Simulation summary

PBEsol gives Li2Ta2SeS3 (space group P3m1, trigonal) (+0.75% uniaxial strain along [1-100]) a volume per atom of 15.9 Å^3/atom.
PBEsol predicts that Y2FeZnC (space group P4/mmm) has a volume per atom of 17.4 Å^3/atom.
PBEsol predicts that Ge4C (space group R3m, rhombohedral) (+3% biaxial strain in the (0001) plane) has a volume per atom of 19.2 Å^3/atom.
r²SCAN gives Sr3Al2O6 (space group I4/mmm) (at 6 GPa) a volume per atom of 12.4 Å^3/atom.
PBEsol predicts that Ti2Ga (space group P-62m, hexagonal) has a volume per atom of 16.0 Å^3/atom. When Ti2Ga (P63/mmc) is measured, the volume is 16.15 Å³/atom (diffraction).
rev-vdW-DF2 predicts that Re2S3Te (space group Pm, monoclinic) has a volume per atom of 20.1 Å^3/atom.
PET-OMat-S (machine-learned potential) gives BeCu2GeSe4 (space group I-42m, tetragonal) a volume per atom of 20.9 Å^3/atom.
PBEsol gives LaCoPoO6 (space group P312) (+4.5% biaxial strain in the (0001) plane) a volume per atom of 14.0 Å^3/atom.
PET-OMAD-S+D3(BJ) (machine-learned potential) gives CdHgBe5S7 (space group R3m, rhombohedral) a volume per atom of 16.3 Å^3/atom.
r2SCAN+SOC predicts that YZn5 (space group P6/mmm, hexagonal) has a volume per atom of 16.5 Å^3/atom. Experiment gives it a volume of 17.00 Å³/atom (diffraction).
PBEsol predicts that Ga2SbS4 (space group I4/m, tetragonal) has a volume per atom of 22.4 Å^3/atom.
LDA gives KGaSnS4 (space group I-4, tetragonal) a volume per atom of 26.2 Å^3/atom.
PBEsol gives InGa3N4 (space group R3m, rhombohedral) a volume per atom of 12.4 Å^3/atom.
r²SCAN gives CdZnSSe (space group Pmm2, orthorhombic) (+1.2% biaxial strain in the (001) plane) a volume per atom of 24.2 Å^3/atom.
PBEsol predicts that Ga3Sb2As (space group P-1, triclinic) has a volume per atom of 26.7 Å^3/atom.
PBEsol gives CaSnO2 (space group Pmmn, orthorhombic) a volume per atom of 18.0 Å^3/atom.